First-principles data

* Sc2GeAs [P4/mmm]: DFT-r2SCAN density 4.75 g/cm³, cohesive energy 4.79 eV/atom, states at Fermi level 0.499 per eV per atom
* Mo3Os2C [P4132], (310) surface: DFT-r2SCAN surface energy 3.08 J/m²
* CuHg2AlTe4 [I-4], temperature: 300, bands: hse06, carriers: holes, doping: 19: strained cells' stresses (r2SCAN+rVV10) longitudinal modulus, as AMSET was given it 76 GPa
* (20-21) Hf3N surface [P6322]: DFT-r2SCAN surface energy 2.41 J/m²
* CrInMgS4 [Imma]: DFT-r2SCAN formation energy -1.12 eV per atom
* Cs2Pd3Bi2 [C2/m]: r2SCAN+rVV10 bulk modulus 35 GPa
* In2O9Sc4 [P-3c1]: r2SCANh static dielectric constant 15.5
* Al2SbP [I-42d]: phonons at Γ and the response to a field (r2SCAN+rVV10) static permittivity, as AMSET was given it 10.9, polar phonon's effective energy 52 meV
* Ba4HfO6 [R-3c]: DFT-HSE06 lattice thermal conductivity along a at 300 K by the Boltzmann equation in HSE06 1.67 W/(m K), lattice thermal conductivity along b at 300 K by the Boltzmann equation in HSE06 1.67 W/(m K), lattice thermal conductivity along c at 300 K by the Boltzmann equation in HSE06 2.61 W/(m K), free path beyond which half of the heat is carried at 300 K by the Boltzmann equation in HSE06 9.2 nm, mean lattice thermal conductivity with one isotope of each element at 300 K by the Boltzmann equation in HSE06 1.99 W/(m K), share of the heat-carrying phonons' scattering that is by four-phonon collisions at 300 K by the Boltzmann equation in HSE06 10.6 %
* NbSnTi2 [Fm-3m]: DFT-r2SCAN (remark: the magnetic order is undecided) largest atomic moment 0.45 μB, magnetisation 0.00 T, size of the spin polarisation at Fermi level 0.00 %, lead of parallel spins over the best other order -1 meV per magnetic atom
* (10-10) Al3NZr5 surface [P63/mcm]: DFT-r2SCAN surface energy 1.73 J/m²
* O25Ta9V [I-4]: DFT-r2SCAN volume 13.5 Å³ per atom
* SSc2Se2 [C2/m]: DFT-HSE06 calculated least direct gap 2.37 eV, calculated band gap with spin-orbit coupling 1.41 eV, density 4.02 g/cm³, energy above competing phases 8 meV/atom
* CdS5Zn4 [P3m1]: Boltzmann equation in r2SCAN share of the lattice thermal conductivity that is tunnelling between modes at 300 K by the Boltzmann equation in r2SCAN 1.64 %, ratio of the best direction's lattice thermal conductivity to the worst's at 300 K by the Boltzmann equation in r2SCAN 1.79, lattice thermal conductivity in r2SCAN at 300 K in the worst direction 7.30 W/(m K), mean width of the phonons, as a share of their frequency, at 300 K by the Boltzmann equation in r2SCAN 1.84 %, mean lattice thermal conductivity at 300 K by the Boltzmann equation in r2SCAN 11.16 W/(m K)
* chalcopyrite cadmium silicon diarsenide [I-42d], temperature: 300, mass of: Cd, mass: 24.3: Boltzmann equation in r2SCAN, with Cd's mass set to 24.3 mean lattice thermal conductivity at 300 K by the Boltzmann equation in r2SCAN, with one element's mass changed 16.71 W/(m K), lattice thermal conductivity in its best direction at 300 K by the Boltzmann equation in r2SCAN, with one element's mass changed 17.44 W/(m K), lattice thermal conductivity in its worst direction at 300 K by the Boltzmann equation in r2SCAN, with one element's mass changed 15.23 W/(m K), ratio of the best direction's lattice thermal conductivity to the worst's at 300 K by the Boltzmann equation in r2SCAN, with one element's mass changed 1.15, mean lattice thermal conductivity with one isotope of each element at 300 K by the Boltzmann equation in r2SCAN, with one element's mass changed 16.80 W/(m K), mean width of the phonons, as a share of their frequency, at 300 K by the Boltzmann equation in r2SCAN, with one element's mass changed 0.67 %
* GeHgLi2O4 [I-42m]: r2SCAN, for one domain at 0 K size of the longitudinal piezoelectric coefficient d along c 0.0 pC/N
* CuMnO3SSr2 [P4/nmm]: DFT-r2SCAN formation energy -2.23 eV per atom
* CuO2Pd [Pmna], gap: own, wavelength: 365, period: 100, width: 30, height: 150: Meep, on r2SCAN wire-grid extinction ratio at 365 nm 17.5 dB, wire-grid transmittance at 365 nm 68 %
* (210) GePtSm surface [Pnma]: DFT-r2SCAN surface energy 1.27 J/m²
* AuIn3O6 [P-1]: ensemble Monte Carlo (on r2SCAN's valleys corrected by HSE06) fall of the electrons' velocity between the field of its maximum and twice that field 46 %, maximum drift velocity of electrons 1.97 10⁷ cm/s, field at which electrons reach 90% of their maximum velocity 120 kV/cm, electron mobility along the field by Monte Carlo 300 cm²/(V s), field at the electrons' peak velocity 160 kV/cm, mean energy of electrons at 300 kV/cm 0.588 eV
* TaMn2Pt9 [P4/mmm]: Meep, on r2SCAN wire-grid extinction ratio at 248 nm 23.7 dB, wire-grid transmittance at 248 nm 51 %
* Mg2Zn3SeS4 [I-4m2]: r2SCAN+rVV10 lattice thermal conductivity along a at 300 K by the Boltzmann equation in r2SCAN 15.51 W/(m K), lattice thermal conductivity along b at 300 K by the Boltzmann equation in r2SCAN 15.51 W/(m K), lattice thermal conductivity along c at 300 K by the Boltzmann equation in r2SCAN 8.50 W/(m K), free path beyond which half of the heat is carried at 300 K by the Boltzmann equation in r2SCAN 100.8 nm, mean lattice thermal conductivity with one isotope of each element at 300 K by the Boltzmann equation in r2SCAN 13.86 W/(m K), share of the heat-carrying phonons' scattering that is by four-phonon collisions at 300 K by the Boltzmann equation in r2SCAN 13.5 %
* delafossite silver iron oxide [R-3m]: r2SCAN+U+rVV10 calculated band gap 1.55 eV [measured: optical gap 1.82 eV (3-layer polytype, powder, diffuse reflectance)]
* Hf4GaN2 [P63/mmc], (0001) surface: DFT-r2SCAN surface energy 2.40 J/m²
* Al2Ca5Sb6 [Pbam]: r2SCAN+rVV10 with independent particles and HSE06's gap, at long wavelengths long-wave birefringence by independent particles 0.369, long-wave refractive index by independent particles 3.41
* (211) Fe4HfZr surface [F-43m]: DFT-r2SCAN surface energy 2.55 J/m²
* BaPdS2 [Cmcm]: HSE06, with r2SCAN's spin-orbit correction calculated band gap in the photodiode 1.31 eV
* (100) NbO6Sr2Tm surface [Imm2]: DFT-r2SCAN (remark: 4f levels left out) ionization potential 5.65 eV
* 1T-hafnium(IV) telluride [P-3m1]: r2SCAN with spin-orbit coupling inversion energy by r2SCAN (negative if inverted) 0.27 eV
* N2O3Zr3 [Cmcm]: HSE06+D3 volume 14.0 Å³ per atom
* Mg8Sc3 [R-3m]: r2SCAN+rVV10 bulk modulus 46 GPa
* (010) wurtzite-stannite Cu2GeHgS4 surface: DFT-r2SCAN ionization potential 5.24 eV